Simulation summary

- Ag [No. 225]: GGA-PBEsol N(E_F) 0.279 states/eV per atom, average v_F 13.86 10⁵ m/s
- Si2GeC [No. 156]: PBE+SOC N(E_F) 0.262 states/eV per atom, average v_F 5.208 10⁵ m/s
- WAsI [No. 187]: PBE+D3(BJ) N(E_F) 0.811 states/eV per atom
- distorted 1T-NbTe2, at 1.5 GPa: optB88-vdW N(E_F) 0.406 states/eV per atom
- CdGeN2 [No. 156], +1% biaxial strain parallel to (10-10): LDA N(E_F) 0.121 states/eV per atom, strain energy per atom 2.099 meV atom⁻¹, average in-plane normal stress (+ tensile, − compressive) 2.516 GPa
- Ba2TiMnO6 [P4/mmm], on the lattice of Ba2ZrMnO6: AM05 N(E_F) 0.210 states/eV per atom, near-E_F spin polarization 78.48 %, highest spin magnetic moment among all atomic sites 2.825 Bohr magnetons
- TaV2RuCN3 [No. 156]: vdW-DF N(E_F) 0.600 states/eV per atom
- WVO4 [No. 65]: GGA-PBE N(E_F) 0.429 states/eV per atom, near-E_F spin polarization 66.36 %, highest spin magnetic moment among all atomic sites 1.678 Bohr magnetons
- Ni [Im-3m]: LDA N(E_F) 1.770 states/eV per atom, average v_F 2.795 10⁵ m/s, near-E_F spin polarization -18.79 %, highest spin magnetic moment among all atomic sites 0.353 Bohr magnetons [measured: Ni (Fm-3m): ordered moment 0.6 μB (for Ni, reduced to saturation at 0 K)]
- L12 MnNi3 [No. 221]: GGA-PBE N(E_F) 0.931 states/eV per atom, average v_F 2.576 10⁵ m/s, near-E_F spin polarization 3.89 %, highest spin magnetic moment among all atomic sites 3.017 Bohr magnetons [measured: ordered moment 3.15 μB (for Mn, atomically ordered alloy, approximate value)]
- Rb2CoSe2 [No. 72], same cell size and shape as Cs2CoSe2: GGA-PBEsol N(E_F) 0.934 states/eV per atom, near-E_F spin polarization -100 %, highest spin magnetic moment among all atomic sites 2.149 Bohr magnetons
- Au2Ga2SSe3 [P3m1]: LDA (remark: doubtful) N(E_F) 0.179 states/eV per atom
- Zr3Sc [Pm-3m], +3.38% shear strain between [110] and [001]: LDA N(E_F) 1.399 states/eV per atom, strain energy per atom 3.816 meV atom⁻¹, shearing stress (τ) 1.627 GPa
- VNbO4 [Cmmm]: SCAN N(E_F) 0.395 states/eV per atom, near-E_F spin polarization 80.29 %, highest spin magnetic moment among all atomic sites 1.642 Bohr magnetons
- ErTaC2 [No. 166]: PBE+U N(E_F) 0.157 states/eV per atom, average v_F 5.600 10⁵ m/s, near-E_F spin polarization -1.30 %, highest spin magnetic moment among all atomic sites 2.982 Bohr magnetons
- PtZnSi2 [P-3m1]: LDA N(E_F) 0.418 states/eV per atom, average v_F 7.652 10⁵ m/s
- TaNbS8 [No. 89]: GGA-PBEsol N(E_F) 0.211 states/eV per atom, Hill-averaged shear modulus G_H 55.53 GPa, VRH Young's modulus 133.3 GPa, C11 173.7 GPa, C12 34.63 GPa, C13 18.70 GPa
- La2NiZnS6 [No. 148]: GGA-PBE N(E_F) 0.431 states/eV per atom
- VW [Cmmm], +2% biaxial strain in the (001) plane: revPBE N(E_F) 0.974 states/eV per atom, average v_F 4.629 10⁵ m/s, strain energy per atom 12.67 meV atom⁻¹, average in-plane normal stress (+ tensile, − compressive) 6.756 GPa
- SrHfBi2Sb4 [No. 123]: GGA-PBE (remark: doubtful: the k-mesh, or the interpolation on it, may be too coarse) N(E_F) 0.695 states/eV per atom
- CsRbFe4As4 [No. 65], (100) plane strained biaxially by -3.6%, remaining dimensions unchanged: LDA N(E_F) 0.862 states/eV per atom, near-E_F spin polarization -69.55 %, highest spin magnetic moment among all atomic sites 1.026 Bohr magnetons
- VMn7C2 [P4/mmm]: vdW-DF-C09 (remark: doubtful) N(E_F) 0.850 states/eV per atom, highest spin magnetic moment among all atomic sites 2.456 Bohr magnetons
- NbMoS2Se2 [P3m1]: PBE+D3(BJ) N(E_F) 0.498 states/eV per atom, Hill-averaged shear modulus G_H 30.46 GPa, VRH Young's modulus 77.29 GPa, C11 180.8 GPa, C12 50.59 GPa, C13 11.76 GPa
- Zr3S [No. 167]: GGA-PBE N(E_F) 0.573 states/eV per atom